| Crystal | Space group | Case | Functional | Remark | Result | expt. |
|---|---|---|---|---|---|---|
| GeSb2Se2Te2 | Pmm2 | - | DFT-PBE | - | formation energy -0.07 eV/atom | - |
| Pd2Ni3 | Immm | spins ferromagnetic | DFT (LDA) | doubtful: it includes the strain energy of another functional's geometry | formation energy 0.11 eV/atom | - |
| Cd2MnTe3 | Cm | +3% uniaxial strain along [010] | DFT (LDA) | doubtful | hole mass (harmonic mean over directions) 0.827 m_e | - |
| TaScBa2O6 | Pmm2 | - | DFT-PBE | doubtful | mean electron effective mass 0.58 m_e | - |
| TiSiC2 | P3m1 | P3m1 ordering, 12% unlike pairs | DFT-PBE | - | calculated band gap 0.64 eV | - |
| Zn3Be2S3Se2 | R3m | (0001) biaxial strain, ε = -1.5% | DFT-PBEsol | - | energy relative to the unstrained cell 4.492 meV/atom; mean in-plane stress, positive in tension -2.522 GPa | - |
| TaScB2 | Pmn21 | uniaxial strain ε = -0.75% along [010] | DFT-PBEsol | - | longest distance from Ta to its first shell of neighbours 2.623 Å; mean transverse strain 0.153 % | - |
| HfSTe | R3m | - | PET-OMat-S (machine-learned potential) | doubtful: it includes the strain energy of another functional's geometry | formation energy -1.03 eV/atom | - |
| chalcopyrite SnZnP2 | - | - | DFT-r2SCAN | - | calculated band gap 1.25 eV | band gap 1.45 eV (chalcopyrite) |
| ordered W0.25Mo0.75S2 | Imm2 | - | GFN1-xTB (tight binding) | doubtful: it relaxed to a cell whose proportions differ from the given one's by over 8% | hole mass (harmonic mean over directions) 0.952 m_e; shear modulus (Hill average) 27.92 GPa; Young's modulus (Hill average) 71.81 GPa; Poisson's ratio (Hill average) 0.286 | - |
| CsNiCl3-type CdCsBr3 | - | - | HSE06@PBE | - | calculated smallest direct gap 4.056 eV | optical gap 4.1 eV (experimental value quoted from earlier work) |
| PAsO4 | Pnma | - | PBE+D3(BJ) | - | hole mass (harmonic mean over directions) 3.139 m_e | - |
| GeSi5C5Sn | P3m1 | (0001) biaxial strain, ε = +1.2% | rev-vdW-DF2 | - | strain normal to the (0001) plane -0.174 % | - |
| ZnTe | - | (110) biaxial strain, ε = +1.5% | DFT-PBEsol | doubtful | static dielectric constant 11.8 | unstrained ZnTe (zincblende, F-43m): static permittivity 10.1 (single crystal, clamped) |
| VCaBaO4 | I4mm | - | DFT (LDA) | - | formation energy -3.06 eV/atom | - |
| W2NCl8 | P-1 | +2% (001) biaxial strain, out-of-plane dimension fixed | rev-vdW-DF2 | - | mean distance to the nearest neighbour 2.193 Å; shortest distance from Cl to its first shell of neighbours 2.275 Å; longest distance from Cl to its first shell of neighbours 2.648 Å | - |